DFT results

1. cubic Laves phase SrIr2: r²SCAN magnetic moment per atom 0.16 μ_B/atom
2. BaFeIrO6 (space group #149): r²SCAN+U magnetic moment per atom 0.00 μ_B/atom
3. thiospinel NiRh2S4: r²SCAN magnetic moment per atom 0.00 μ_B/atom
4. Sr2FeAlO6 (space group #123): r²SCAN+U magnetic moment per atom 0.41 μ_B/atom
5. FeTiO3 (space group #9): r²SCAN+U magnetic moment per atom 0.00 μ_B/atom
6. FeV2O6 (space group #15): r²SCAN+U magnetic moment per atom 0.00 μ_B/atom
7. cubic NaWO3: r²SCAN magnetic moment per atom 0.00 μ_B/atom
8. Ba4Ir3O10 (space group #64): r²SCAN magnetic moment per atom 0.06 μ_B/atom
9. AgCoF6 (space group #2): r²SCAN+U+rVV10 magnetic moment per atom 0.00 μ_B/atom
10. ScV2O4 (space group #141): r²SCAN magnetic moment per atom 0.00 μ_B/atom
11. Ba3Fe3Se7 (space group P63mc): r²SCAN+rVV10 magnetic moment per atom 0.00 μ_B/atom
12. NH4MnAs3S6 (space group #146): r²SCAN magnetic moment per atom 0.00 μ_B/atom
13. KCuNpS3 (space group #63): r²SCAN magnetic moment per atom 0.50 μ_B/atom
14. CrThS3 (space group Pnma): r²SCAN magnetic moment per atom 0.00 μ_B/atom
15. CaFeTeO6 (space group #149): r²SCAN+U magnetic moment per atom 0.44 μ_B/atom
16. double perovskite Sr2GdRuO6: r²SCAN magnetic moment per atom 0.00 μ_B/atom
17. Ba3NiNb2O9 (space group P-3m1): r²SCAN+U magnetic moment per atom 0.00 μ_B/atom [expt.: saturation moment per atom 0.1467 μB (polycrystal, in a saturating field, 1.4 K, high-field DC magnetization)]
18. Ce3MgAlS7 (space group P63): r²SCAN magnetic moment per atom 0.25 μ_B/atom
19. cubic perovskite RbUO3: r²SCAN+U magnetic moment per atom 0.00 μ_B/atom
20. EuCuSb (space group #194): r²SCAN magnetic moment per atom 2.34 μ_B/atom [expt.: saturation moment per atom 2.067 μB (hexagonal ABC-type layered, single crystal, 2 K, magnetisation)]
21. K3CoO2 (space group #62): r²SCAN magnetic moment per atom 0.00 μ_B/atom
22. NaEuAsS4 (space group #40): r²SCAN magnetic moment per atom 0.00 μ_B/atom
23. Ni(OH)2 (space group #164): r²SCAN+U+rVV10 magnetic moment per atom 0.00 μ_B/atom
24. Mn4P6N12S (space group #217): r²SCAN magnetic moment per atom 0.00 μ_B/atom
25. EuCu2Sb2 (space group #129): r²SCAN magnetic moment per atom 0.00 μ_B/atom
26. AgV(SO4)2 (space group #148): r²SCAN+U magnetic moment per atom 0.17 μ_B/atom
27. GdS2 (space group #14): r²SCAN magnetic moment per atom 0.00 μ_B/atom
28. FeO (space group #12): r²SCAN+U magnetic moment per atom 0.00 μ_B/atom
29. PdIr2F9 (space group #150): r²SCAN magnetic moment per atom 0.25 μ_B/atom
30. Ni9O10 (space group #2): r²SCAN+U magnetic moment per atom 0.00 μ_B/atom
31. Ag2RuF6 (space group #12): r²SCAN magnetic moment per atom 0.00 μ_B/atom
32. 2H-NbTe2 (space group #194): r²SCAN+rVV10 magnetic moment per atom 0.00 μ_B/atom